DFT results

We ran WC on B2 NiMn in Pm-3m (+1.5% uniaxial strain along [111]) and found that its average DOS within approximately ±0.2 eV of the Fermi level is 0.784 states/eV per atom, its mean magnitude of the group velocity on the Fermi surface is 3.242 10⁵ m/s, its electron spin polarization in an energy window around E_F is -61.64 % and its maximum atom-resolved spin moment is 3.486 Bohr magnetons.

We ran GGA-PBEsol on tetragonal GaIr3 in I4/mcm and found that its average DOS within approximately ±0.2 eV of the Fermi level is 0.866 states/eV per atom, its Voigt–Reuss–Hill shear modulus is 105.8 GPa, its aggregate Young's modulus Y (VRH) is 284.8 GPa, its C11 is 466.8 GPa, its C12 is 223.5 GPa and its C13 is 237.7 GPa.

When L12 Mn3Ge (+1% biaxial strain in the (001) plane) is calculated with r²SCAN, the average DOS within approximately ±0.2 eV of the Fermi level is 0.638 states/eV per atom, the mean magnitude of the group velocity on the Fermi surface is 2.952 10⁵ m/s, the electron spin polarization in an energy window around E_F is -38.67 %, the maximum atom-resolved spin moment is 3.272 Bohr magnetons, the elastic strain energy is 1.676 meV per atom and the mean in-plane stress σ_∥ (positive = tensile) is 2.006 GPa. Experimentally, unstrained Mn3Ge (Pm-3m) has an ordered moment of 0.87 μB (powder, for Mn, saturation magnetisation per Mn).

We ran TM on tetragonal ScGeSb in P4/nmm and found that its average DOS within approximately ±0.2 eV of the Fermi level is 0.603 states/eV per atom.

When hexagonal V2CGe in P6_3/mmc (at 9 GPa) is calculated with MS-B86bl, the average DOS within approximately ±0.2 eV of the Fermi level is 0.550 states/eV per atom.

When La2AgCd3 in P-6m2 (at 1.5 GPa) is calculated with GGA-PBEsol, the average DOS within approximately ±0.2 eV of the Fermi level is 0.693 states/eV per atom.

When rhombohedral MoV4 in R-3m is calculated with TM, the average DOS within approximately ±0.2 eV of the Fermi level is 1.442 states/eV per atom.

We ran optB88-vdW on ReMoS4 in Amm2 and found that its average DOS within approximately ±0.2 eV of the Fermi level is 0.564 states/eV per atom.

When orthorhombic Pt5GeSi3 in Amm2 is calculated with GGA-PBEsol, the average DOS within approximately ±0.2 eV of the Fermi level is 0.342 states/eV per atom.

When tetragonal CoAg4 in I4/m is calculated with r²SCAN, the average DOS within approximately ±0.2 eV of the Fermi level is 0.365 states/eV per atom, the electron spin polarization in an energy window around E_F is -34.14 % and the maximum atom-resolved spin moment is 2.115 Bohr magnetons.

When PtCu2Al in P2/m is calculated with GGA-PBEsol, the average DOS within approximately ±0.2 eV of the Fermi level is 0.334 states/eV per atom, the mean magnitude of the group velocity on the Fermi surface is 6.593 10⁵ m/s, the Voigt–Reuss–Hill shear modulus is 65.35 GPa, the aggregate Young's modulus Y (VRH) is 175.1 GPa, the isotropically averaged Drude plasma energy is 6.170 eV and the direction-averaged ρλ is 10.71 10⁻¹⁶ Ω m².

We ran rMGGAC on tetragonal BaAgOH in P4/nmm and found that its average DOS within approximately ±0.2 eV of the Fermi level is 0.047 states/eV per atom.